Calculated properties

We ran DFT-PBEsol on NbFe₂Co₈ (#12) (+1.8% shear deformation between [010] and [100]) and found that its magnetic moment per atom is 1.3 μB per atom.

When BaCuNiF₆ (#5) is calculated with DFT-HSE06, the magnetic moment per atom is 0.3 μB per atom.

When Hf2Co6B (Fm-3m) (-0.75% biaxial strain in the (001) plane) is calculated with SCAN, the magnetic moment per atom is 0.3 μB per atom.

When CaNi₃Sn₄O₁₂ (#204) is calculated with PBE+U, the magnetic moment per atom is 0.3 μB per atom.

When CdI2-type vanadium ditelluride (ε_biax = -3% in the (0001) plane) is calculated with rev-vdW-DF2, the magnetic moment per atom is 0.2 μB per atom.

We ran DFT-HSE06 on Y2ZnMnO6 (C2/m) (spins ferromagnetic) and found that its magnetic moment per atom is 0.3 μB per atom.

We ran GAM on Ti₃VS₃Se₅ (#156) and found that its magnetic moment per atom is 0.1 μB per atom.

When Heusler ZrCo₂Sn (#225) is calculated with DFT (LDA), the magnetic moment per atom is 0.4 μB per atom. Experimentally, it has a saturation moment per atom of 0.4525 μB.

We ran DFT-PBEsol on Zr₅PtFe₄ (#123) (spins antiparallel between neighbouring (110) planes) and found that its magnetic moment per atom is 0.0 μB per atom.

When Co₂Pd₂Fe (#107) is calculated with DFT-r2SCAN (remark: doubtful: it relaxed to a cell whose proportions differ from the given one's by over 8%), the magnetic moment per atom is 1.5 μB per atom.

When BaGd₂Se₃ (#164) is calculated with DFT (LDA) (remark: not the ground state), the magnetic moment per atom is 2.3 μB per atom.

When UHg₂ (#191) (ε_biax = +3.6% in the (0001) plane) is calculated with DFT-HSE06, the magnetic moment per atom is 1.1 μB per atom.

When CeCuCd (P-62m) is calculated with HSE12s (remark: doubtful), the magnetic moment per atom is 0.4 μB per atom.

When CoCuAl₂ (#123) is calculated with DFT (LDA), the magnetic moment per atom is 0.0 μB per atom.

When TiCo₄Al₃ (#139) (at p = 9 GPa) is calculated with DFT (LDA), the magnetic moment per atom is 0.0 μB per atom.

When CsRb₂IrO₄ (#119) is calculated with DFT-HSE06, the magnetic moment per atom is 0.2 μB per atom.

When In2PbFeCl6 (R-3) (-1.6% uniaxial strain along [11-20]) is calculated with DFT-PBEsol, the magnetic moment per atom is 0.4 μB per atom.

When MnPt3O8 (R-3m) is calculated with ωB97X, the magnetic moment per atom is 0.2 μB per atom.

We ran v2-sregTM on Ti₃CoS₆ (#146) (R3-ordered, unlike-pair fraction 55%) and found that its magnetic moment per atom is 0.2 μB per atom. When Ti3CoS6 (phase not stated) is measured, the saturation moment per atom is 0.05 μB (saturation moment, per intercalated metal atom).

We ran HSE06+D3(BJ) on V₂Pt₃S₄Se₆ (#156) (ε_biax = -0.75% in the (0001) plane) and found that its magnetic moment per atom is 0.1 μB per atom.

When TiCo₆Pt₅ (#65) is calculated with AM05, the magnetic moment per atom is 0.8 μB per atom.

When Fe₂PtAgNi₄ (#123) is calculated with DFT-PBEsol, the magnetic moment per atom is 1.1 μB per atom.

When Ru₅CoNi₂ (#139) is calculated with r2SCAN+SOC, the magnetic moment per atom is 0.3 μB per atom.

We ran mBEEF on Cr₃Fe₅ (#65) (ε_biax = -1% in the (001) plane) (remark: doubtful) and found that its magnetic moment per atom is 0.7 μB per atom.

We ran DFT (LDA) on CaCoPdGe2 (I-4m2) and found that its magnetic moment per atom is 0.1 μB per atom.

We ran DFT-r2SCAN on Mn₂Fe₅Pd (#44) (remark: not the ground state) and found that its magnetic moment per atom is 2.5 μB per atom.

We ran HSEsol on Ag₂FeSnS₄ (#42) (ε_biax = +2% in the (001) plane) and found that its magnetic moment per atom is 0.0 μB per atom.

When VCu₅ (#65) (fixed VNi₅ cell) is calculated with N12, the magnetic moment per atom is 0.3 μB per atom.

When PuO (R-3m) (+2.4% uniaxial strain along [1-100]) is calculated with TM, the magnetic moment per atom is 0.0 μB per atom.

We ran MGGAC on Ca₂MnSe₃ (#63) (spins antiparallel between neighbouring (001) planes) and found that its magnetic moment per atom is 0.0 μB per atom.

We ran rMGGAC on copper(II) fluoride (#64) (fixed AuF₂ cell) and found that its magnetic moment per atom is 0.3 μB per atom.

We ran DFT-PBEsol on Rh₅Cu₄ (#139) (fixed Rh₅Pt₄ cell) and found that its magnetic moment per atom is 0.3 μB per atom.